First-principles data

* TaSe2, sheet: DFT-LDA density of states within about 0.2 eV of the Fermi energy 0.809 states/eV per atom, in-plane ⟨Y2D⟩ 93.01 N/m
* FeB-type YPt (Pnma): r2SCAN meta-GGA cell volume per atom 22.1 Å^3/atom
* Cd3Se2Te2Zn (Amm2), uniaxial strain ∥ [001]: -3.6%: vdW-DF-cx directional harmonic mean hole mass ⟨1/mh*⟩⁻¹ 0.168 m_e, elastic strain energy 2.397 meV per atom, σ_uniaxial (tensile > 0) -0.685 GPa
* BaSrMn2O6 (P63/mmc): DFT (PBEsol) (remark: not the ground state) highest spin magnetic moment among all atomic sites 2.636 Bohr magnetons
* Al6AuHf4Mg (C2/m): MACE-MPA-0 (machine-learned potential) G_Hill 82.24 GPa, VRH Young's modulus 204.9 GPa, polycrystalline Poisson's ratio ν (Hill average) 0.246, longitudinal sound speed in the polycrystalline material 5.358 km s⁻¹, S-wave velocity of the polycrystalline material 3.111 km s⁻¹, ΘD (elastic) 393.1 K
* RuTa (P4/mmm): DFT (PBEsol) B0 273 GPa
* NbO4Zr (P4/mmm): r2SCAN meta-GGA E_form -3.10 eV/atom
* ordered Hf0.5Ti0.5O2 (Pmn21): PET-MAD-S 1.6+D3(BJ) (machine-learned potential) cell volume per atom 18.6 Å^3/atom
* cubic antiperovskite ClNa3O, (001) biaxial strain, ε = +1%: r2SCAN meta-GGA (remark: without LO-TO splitting) highest-frequency Γ mode without LO–TO splitting 431 1/cm
* alpha-NaS (P-62m), uniaxial strain ∥ [1-100]: -3%: DFT (PBE) average transverse strain 0.753 %
* Zn4S3Se (P3m1), +2% uniaxial strain along [0001], other dimensions held: DFT-LDA directional harmonic mean hole mass ⟨1/mh*⟩⁻¹ 0.351 m_e, elastic strain energy 2.758 meV per atom, σ_uniaxial (tensile > 0) 2.954 GPa
* monoclinic InSe: LDA (VWN) directional harmonic mean hole mass ⟨1/mh*⟩⁻¹ 0.261 m_e [experimental value: InSe (γ, R3m): hole mass = 0.73 m_e (in the basal plane, photoluminescence)]
* SiGe (Cm): Tersoff (force field) cell volume per atom 21.3 Å^3/atom
* SiW (P-6m2): AM05 density of states within about 0.2 eV of the Fermi energy 0.326 states/eV per atom, average Fermi velocity 4.876 10⁵ m/s
* ordered MoSe0.5Te1.5 (Imm2), (010) biaxial strain, ε = +2%: rev-vdW-DF2 d_max from Te to its first coordination shell 2.757 Å, (010) out-of-plane strain -1.044 %
* N4TaTi2W (P3m1), (0001) biaxial strain, ε = +3%: DFT (PBEsol) (0001) out-of-plane strain -0.948 %
* Ni2AgSn (Fm-3m), +2.4% biaxial strain in the (111) plane, other dimensions held: optB88-vdW N(EF) 0.614 states/eV per atom, average Fermi velocity 5.888 10⁵ m/s
* wurtzite InN (P63mc), at 3 GPa: r2SCAN meta-GGA cell volume per atom 15.3 Å^3/atom [experimental value: InN (P63mc) at ambient pressure: volume = 15.39 Å³/atom (diffraction)]
* smithsonite (CO3Zn), uniaxial strain ∥ [0001]: -3.6%: PET-MAD-S 1.6 (machine-learned potential) elastic strain energy 4.665 meV per atom, σ_uniaxial (tensile > 0) -4.504 GPa
* RuRhAl2 (P4/mmm): DFT (PBEsol) unit-cell parameter a 4.197 Å, unit-cell edge length c 2.978 Å, crystal density 8.164 g/cm^3, nearest-neighbor distance averaged over all atoms 2.573 Å
* OS3Tl2Y2 (Pm), using the K2Y2S3O cell parameters: MS2 directional harmonic mean hole mass ⟨1/mh*⟩⁻¹ 0.467 m_e
* BiKO6Ti2 (P4/mmm), at a pressure of 10 GPa: DFT (PBEsol) cell volume per atom 11.2 Å^3/atom
* Mg2SnSiN4 (I-4): DFT (PBEsol) cell volume per atom 12.2 Å^3/atom
* ordered In0.5Al0.5As (P3m1), ε = +3.6% along [0001], all other strain components zero: optB88-vdW (remark: doubtful: it includes the strain energy of another functional's geometry) elastic strain energy -6.422 meV per atom